According to r²SCAN, Cs2TlAlF6 (Fm-3m) has a volume of 18.5 Å³/atom.

According to optB86b-vdW, HgBr (C2/m) has a volume of 31.3 Å³/atom. As measured, HgBr (I4/mmm) has a volume of 30.00 Å³/atom (diffraction).